Measurements on Y2SiO5 (C2/c) find a volume of 13.83 Å³/atom (diffraction). SevenNet-l3i5 (machine-learned potential) gives X2-Y2SiO5 (C2/c) an atomic volume of 13.9 Å³ per atom.
BLYP gives trigonal BiMgKI6 (P312) (pressurized to 3 GPa) (remark: doubtful) a directional harmonic mean hole mass ⟨1/mh*⟩⁻¹ of 1.176 m0.
r2SCAN gives Ta6W5Nb (Immm) a distance from Nb to its farthest first-shell neighbor of 2.826 Å.
MACE-MPA-0 (machine-learned potential) gives monoclinic W5Cr2 (C2/m) a lowest optical phonon frequency at Γ (imaginary shown as negative) of 103.2 cm^-1.
r2SCAN+D3(BJ) gives ZrPt2SSe5 (P3m1) a ΔHf of -0.87 eV per atom.
PBEsol gives GaBSi4Sb2 (I-4) an atomic volume of 21.1 Å³ per atom.
PET-MAD-S 1.6 (machine-learned potential) gives orthorhombic Mo5Ti3 (Pbam) a ΘD (elastic) of 371.4 K.
HSE06 predicts that InZr2N MAX phase (+0.8% (0001) biaxial strain) has a DOS near EF (about ±0.2 eV) of 0.345 states/eV per atom, a strain energy per atom of 1.558 meV atom⁻¹ and a mean in-plane stress (negative in compression) of 2.025 GPa.
TASK predicts that tetragonal Al2CuCo (I4/mmm) has a DOS near EF (about ±0.2 eV) of 0.442 states/eV per atom.
LDA predicts that orthorhombic Pd2CaSrO6 (Amm2) (-2.4% uniaxial strain parallel to [010]) has a directional harmonic mean hole mass ⟨1/mh*⟩⁻¹ of 2.032 m0.
r2SCAN predicts that rhombohedral Ni9TiZrY (R3m) (+2% (0001) biaxial strain) has an εzz (z normal to the (0001) plane) of -1.491 %.
PBEsol+DMFT predicts that Fe4Pt4Ni (I4/mmm) has a maximum dynamically screened moment of a d shell in the paramagnetic state of 2.448 μ_B and an instantaneous d-shell moment (maximum over sites) of 2.737 μ_B.